First-principles data

| Formula | Space group | Case | Functional | Remark | Result | measured |
|---|---|---|---|---|---|---|
| scandium gallium oxide (ScGa3O6) | No. 8 | +3% biaxial strain parallel to (001) | PET-OMAD-S (machine-learned potential) | - | average volume per atom 11 Å³/atom | - |
| Hf3TaS3Se5 | - | free-standing 2D crystal, biaxially strained in plane by +0.5% | MACE-MPA-0 (machine-learned potential) | - | strain-induced change in total energy 0.470 meV atom⁻¹; average in-plane stress σ2D (+ tensile, − compressive) 0.379 N/m | - |
| hafnium germanate | No. 31 | - | PBE | - | electron effective mass m* 0.35 m₀ | - |
| nickel aluminum arsenide (Ni4AlAs3) | No. 187 | - | PBEsol | - | mean density of states in a window of roughly ±0.2 eV centred on EF 0.547 states/eV per atom | - |
| titanium tungsten molybdenum silicide (Ti2WMoSi4) | No. 25 | -1.5% biaxial strain parallel to (001) | PBEsol | - | mean density of states in a window of roughly ±0.2 eV centred on EF 0.440 states/eV per atom; strain-induced change in total energy 6.052 meV atom⁻¹; average in-plane stress (σxx + σyy)/2 (tensile > 0) -4.288 GPa | - |
| chromium molybdenum nitride (CrMoN2) | No. 8 | - | SevenNet-l3i5 (machine-learned potential) | - | G_VRH 136.3 GPa; aggregate Young's modulus Y (VRH) 354.7 GPa; νH 0.301; polycrystalline P-wave velocity 7.815 km/s; isotropic aggregate VS 4.166 km/s; Debye temperature from elastic constants 658.9 K | - |
| WS2 | P63/mmc | -1.5% biaxial strain in the (0001) plane | PBE+D3(BJ) | - | calculated bandgap energy 0.9 eV | unstrained WS2 (2H, P63/mmc): band gap = 1.35 eV (bulk) |
| zirconium germanate | No. 65 | - | PW91 | - | orientationally averaged effective hole mass (harmonic average) 1.788 m₀ | - |
| cubic perovskite lead titanate | - | - | RPBE | - | orientationally averaged effective hole mass (harmonic average) 0.441 m₀ | - |
| In3PAs2 | No. 156 | -1.5% biaxial strain parallel to (0001) | GFN1-xTB (tight binding) | - | average volume per atom 27 Å³/atom | - |
| lead tin sulfide (Pb2SnS4) | No. 40 | - | PBEsol | doubtful: it includes the strain energy of another functional's geometry | formation energy -0.4 eV/atom | - |
| ZnCuO2 | P4mm | - | r2SCAN | doubtful | mean density of states in a window of roughly ±0.2 eV centred on EF 0.218 states/eV per atom | - |
| lithium oxide | No. 224 | - | PBE | doubtful | lowest zone-center optical phonon frequency (negative if imaginary) 22.16 1/cm | - |
| B2 NiTi | Pm-3m | - | PBE | - | calculated bandgap energy 0.0 eV | band gap = 0 eV (austenite, metallic, no gap) |
| 1T-platinum disulfide | No. 164 | - | GFN1-xTB (tight binding) | - | lowest zone-center optical phonon frequency (negative if imaginary) -252.0 1/cm | - |
| ScInSe3 | - | sheet | PBEsol | - | workfunction 6.1 eV | - |
| WSe2 | - | sheet, on the lattice of WS2 | rev-vdW-DF2 | - | ionisation energy 5.1 eV | - |
| ordered PbS0.75Se0.25 | No. 166 | - | PBEsol | - | average volume per atom 26 Å³/atom | - |
| cadmium tin antimonide (CdSnSb2) | No. 160 | uniaxial strain ε = +1.5% along [1-100] | MACE-MPA-0 (machine-learned potential) | - | strain-induced change in total energy 0.678 meV atom⁻¹; σ (uniaxial, tension positive) 0.420 GPa | - |
| intermetallic TiNbRu4Al2 | No. 25 | - | PET-OMat-S (machine-learned potential) | - | compression modulus 184 GPa | - |
| LaHfNO2 | No. 51 | at p = 9 GPa | revTPSS | - | electron effective mass m* 0.47 m₀ | - |
| ScB7N8 | Cm | +1% uniaxial strain along [010] | PBE+D3(BJ) | doubtful | orientationally averaged effective hole mass (harmonic average) 1.754 m₀ | - |
| Pt3S2Se4 | No. 12 | -1.6% biaxial strain parallel to (001) | PBE+D3(BJ) | - | average volume per atom 19 Å³/atom | - |
| MoSeTe | - | free-standing 2D crystal, biaxially strained in plane by +3.6% | r2SCAN | - | mean nearest-neighbour distance 2.621 Å; separation of the outermost nuclei along the surface normal 3.527 Å; shortest Se–neighbor distance in the first coordination shell 2.554 Å; longest Se bond length in the first coordination shell 2.577 Å | - |
| ordered InP0.8As0.2 | No. 119 | -1.5% biaxial strain parallel to (001) | PBE | - | strain-induced change in total energy 3.216 meV atom⁻¹; average in-plane stress (σxx + σyy)/2 (tensile > 0) -1.274 GPa | - |
| Pd6GeSi2 | No. 189 | +2% biaxial strain parallel to (0001) | MACE-MPA-0 (machine-learned potential) | - | average volume per atom 15 Å³/atom | - |
| NaAsSe2 | No. 166 | - | PET-OMat-S (machine-learned potential) | without LO-TO splitting | highest phonon wavenumber at q = 0 (without LO–TO splitting) 215 1/cm | - |
| intermetallic CoFe | No. 187 | - | PBE | doubtful | mean density of states in a window of roughly ±0.2 eV centred on EF 1.852 states/eV per atom; avg. Fermi velocity vF 2.418 10⁵ m/s | - |
| Mg2STe | P3m1 | +1.2% biaxial strain in the (11-20) plane | PBE | without LO-TO splitting | highest phonon wavenumber at q = 0 (without LO–TO splitting) 327 1/cm | - |
| antiperovskite Sc3InN | Pm-3m | -1.5% biaxial strain in the (001) plane | PET-MAD-S 1.6 (machine-learned potential) | - | average volume per atom 17 Å³/atom | unstrained Sc3InN (Pm-3m): volume = 17.60 Å³/atom (diffraction) |
| CsCl-type ruthenium monosilicide | No. 221 | -1% biaxial strain parallel to (001) | PBEsol | - | average volume per atom 12 Å³/atom | - |
| copper tantalum sulfide (CuTaS3) | No. 62 | - | PBEsol | - | longest S bond length in the first coordination shell 2.675 Å | - |